Within MS0, a neutral vacant Zn site (VZn) (site 6 of 7) in CdZn<sub>7</sub>O<sub>8</sub> (P3m1) (64 atoms per supercell) (remark: doubtful: the moment doesn't fit the electron count, so bands are partly filled on this k-mesh) is found to have a computed widest DOS gap near the Fermi level E<sub>F</sub> of 0.394 eV and a computed occupied-unoccupied gap of 0.000 eV.

Within HSE, Cl incorporated on the Br sublattice (ClBr) in RbMgSbBr<sub>6</sub> (P312) (x_Cl = 2.78%) is found to have a computed widest DOS gap near the Fermi level E<sub>F</sub> of 3.789 eV and a computed occupied-unoccupied gap of 3.789 eV.

Within DD-RSH-CAM, F substituting for O (2-fold site) in CaP2O4H4 (C2/c) (1 in 16) (remark: doubtful) is found to have a computed widest DOS gap near the Fermi level E<sub>F</sub> of 5.266 eV.

Within DFT-LDA, O incorporated on the S sublattice (OS) (site 4 of 7) in In<sub>8</sub>SeS<sub>7</sub> (Pm) (1 in every 14 substituted) is found to have a computed widest DOS gap near the Fermi level E<sub>F</sub> of 0.996 eV and a computed occupied-unoccupied gap of 0.996 eV.

Cd incorporated on the Mg sublattice (CdMg) in calcium titanate-type magnesium aluminium oxide (1 in every 6 substituted) was studied in GGA-PBEsol, where its computed widest DOS gap near the Fermi level E<sub>F</sub> equals 4.279 eV and its computed occupied-unoccupied gap equals 4.279 eV.

Within HSE, a neutral Te vacancy in Pb5SSe2Te2 (C2/m) (30-atom cell) is found to have a computed widest DOS gap near the Fermi level E<sub>F</sub> of 0.489 eV and a computed occupied-unoccupied gap of 0.375 eV.

Within DD-PBE0, Cu incorporated on the Zn sublattice (CuZn) in Ag<sub>2</sub>ZnSiS<sub>4</sub> (Pc) (1 in every 4 substituted) is found to have a computed widest DOS gap near the Fermi level E<sub>F</sub> of 2.083 eV, a computed occupied-unoccupied gap of 0.655 eV, a total spin moment m<sub>s</sub> of the cell of 1 Bohr magnetons and a maximum spin magnetic moment on a single atom of 0.359 Bohr magnetons. When undoped Ag2ZnSiS4 (Pc) is measured, the optical gap is 3.28 eV.

A neutral Se antisite on the S site (SeS) in Ge<sub>4</sub>SSe<sub>3</sub> (Pc) (32 atoms per supercell) was studied in r²SCAN, where its computed widest DOS gap near the Fermi level E<sub>F</sub> equals 1.076 eV and its computed occupied-unoccupied gap equals 1.076 eV. Experiment gives GeS0.25Se0.75 (alloy, Pnma) a band gap of 1.27 eV (nanostructure, diffuse reflectance).